spinel ZnCr2S4 [Fd-3m], uniaxial strain ∥ [001]: -1%; WC; net magnetization 0.86 μB per atom; vs expt.: unstrained ZnCr2S4 (Fd-3m): saturation moment per atom 0.8571 μB (single crystal, in a saturating field, 1.5 K, pulsed-field magnetisation)
CsMoF3 [Pm-3m], on the lattice of CsMnF3; GGA-PBEsol; net magnetization 0.00 μB per atom
Cr3Hf2ZrN6 [Amm2]; r²SCAN; net magnetization 0.70 μB per atom
Y2FeC4 [Ibam]; GGA-PBE; net magnetization 0.00 μB per atom
CoMnCSe [Pmn2_1]; r²SCAN; net magnetization 0.50 μB per atom
Sr2FeNiO6 [P4/mmm], [001]–[100] shear strain: +3.38%; GGA-PBE (remark: doubtful); net magnetization 0.38 μB per atom; vs expt.: unstrained SrFe0.5Ni0.5O3 (alloy, Pm-3m): saturation moment per atom 0.36 μB (5 K, SQUID magnetometry)
MnFeNi [I4mm], uniaxial strain ∥ [001]: +2.25%; r²SCAN (remark: not the ground state); net magnetization 2.23 μB per atom
Nd2CoO4 [Fmmm]; GGA-PBEsol (remark: not the ground state); net magnetization 0.00 μB per atom
HfCoVSi2 [I-4m2]; GGA-PBE; net magnetization 0.36 μB per atom
BiCoO2S [Pmm2]; SCAN; net magnetization 0.00 μB per atom
FeSe [F-43m]; rev-vdW-DF2 (remark: not the ground state); net magnetization 0.31 μB per atom
LaMnAu2 [P4/mmm]; GGA-PBE; net magnetization 1.03 μB per atom
GdYN2 [P-6m2], at 10 GPa; r²SCAN; net magnetization 1.75 μB per atom
MoNiSi [F-43m]; r²SCAN; net magnetization 0.62 μB per atom
Ti3Cr2Fe2B3 [R-3m]; GGA-PBE; net magnetization 0.00 μB per atom
Ba4CrRe2O12 [R-3m]; r²SCAN; net magnetization 0.10 μB per atom
VSn2S6 [P-3m1], uniaxial strain ∥ [0001]: -1.5%; HSE; net magnetization 0.11 μB per atom
Fe4Ni [R-3m]; BLYP; net magnetization 2.22 μB per atom; vs expt.: Fe0.8Ni0.2 (alloy): saturation moment per atom 2.22 μB
TiVO4 [C2/c]; r²SCAN; net magnetization 0.17 μB per atom
Mn2Ni2N [Cmmm], at 12 GPa; PW91; net magnetization 1.17 μB per atom
SrNi2O3 [Pmmn]; PBE+U; net magnetization 0.00 μB per atom
CrF2 [P2_1/c], biaxial ε_∥ = +2.4%, (100) plane; r2SCAN+rVV10; net magnetization 1.33 μB per atom
MnBi2S4, sheet; RPBE; net magnetization 0.71 μB per atom
WReS3Se [P3m1]; PBE+D3(BJ); net magnetization 0.08 μB per atom
LiFeAl10O17 [R3m]; r²SCAN; net magnetization 0.17 μB per atom
Nb2MnSi6 [C222]; LDA; net magnetization 0.08 μB per atom
LiMnO2 [P2/c], [001]–[010] shear strain: +3%; PBE+U; net magnetization 0.00 μB per atom
ZrTi2VO8 [Cmm2]; revPBE; net magnetization 0.08 μB per atom
MnCo4O5 [P3m1]; PBE+U; net magnetization 0.20 μB per atom
TiVO3 [R-3]; GGA-PBEsol; net magnetization 0.00 μB per atom
RuCo3 [R-3m]; LAK; net magnetization 1.65 μB per atom
FePd6In [P4/mmm]; revTPSS; net magnetization 0.56 μB per atom